DFT results

Within r2SCAN meta-GGA, Al4PAs2Sb (space group R3m) (at 6 GPa) is found to have a lattice constant a of 3.966 Å, a lattice constant c of 39.04 Å, a density of 3.846 g/cm³, a mean distance to the nearest neighbour of 2.396 Å, a shortest distance from As to its first shell of neighbours of 2.397 Å and a longest distance from As to its first shell of neighbours of 2.419 Å. As2 Ba1 Cu4 (space group Cmmm) (+2.4% (100) biaxial strain) was studied in r2SCAN meta-GGA, where its lattice constant a equals 4.027 Å, its lattice constant b equals 15.70 Å, its lattice constant c equals 4.223 Å, its density equals 6.733 g/cm³, its mean distance to the nearest neighbour equals 2.564 Å and its shortest distance from Ba to its first shell of neighbours equals 3.487 Å. Al1 Cu2 Ga3 O8 (space group R-3m) was studied in DFT (PBEsol), where its lattice constant a equals 5.881 Å, its lattice constant c equals 14.14 Å, its density equals 5.780 g/cm³ and its mean distance to the nearest neighbour equals 1.945 Å. Within r2SCAN meta-GGA, Be2 P3 Sb1 Sn2 (space group C2) is found to have a lattice constant a of 12.44 Å, a lattice constant b of 5.585 Å, a lattice constant c of 5.572 Å, a density of 4.492 g/cm³, a mean distance to the nearest neighbour of 2.312 Å and a β of the conventional cell of 116.1 °. Within r2SCAN meta-GGA, Al1 Mo1 N2 (space group P3m1) is found to have a lattice constant a of 2.993 Å, a lattice constant c of 5.733 Å, a density of 5.633 g/cm³ and a mean distance to the nearest neighbour of 1.906 Å. Within r2SCAN meta-GGA, Cs1 K1 O2 (space group C2/c) is found to have a lattice constant a of 7.218 Å, a lattice constant b of 7.383 Å, a lattice constant c of 6.942 Å, a density of 3.716 g/cm³, a mean distance to the nearest neighbour of 2.117 Å and a β of the conventional cell of 99.77 °. Within r2SCAN+rVV10, Hf1 Pt4 Se9 Te1 (space group P3m1) is found to have a lattice constant a of 3.747 Å, a density of 8.875 g/cm³ and a mean distance to the nearest neighbour of 2.558 Å. LaCuOTe (lanthanum copper oxytelluride) (space group P4/nmm) was studied in r2SCAN meta-GGA, where its lattice constant a equals 4.176 Å, its lattice constant c equals 9.378 Å, its density equals 7.028 g/cm³ and its mean distance to the nearest neighbour equals 2.524 Å. Measurements on it find a = 4.178 Å (single crystal, 153 K, single-crystal X-ray diffraction).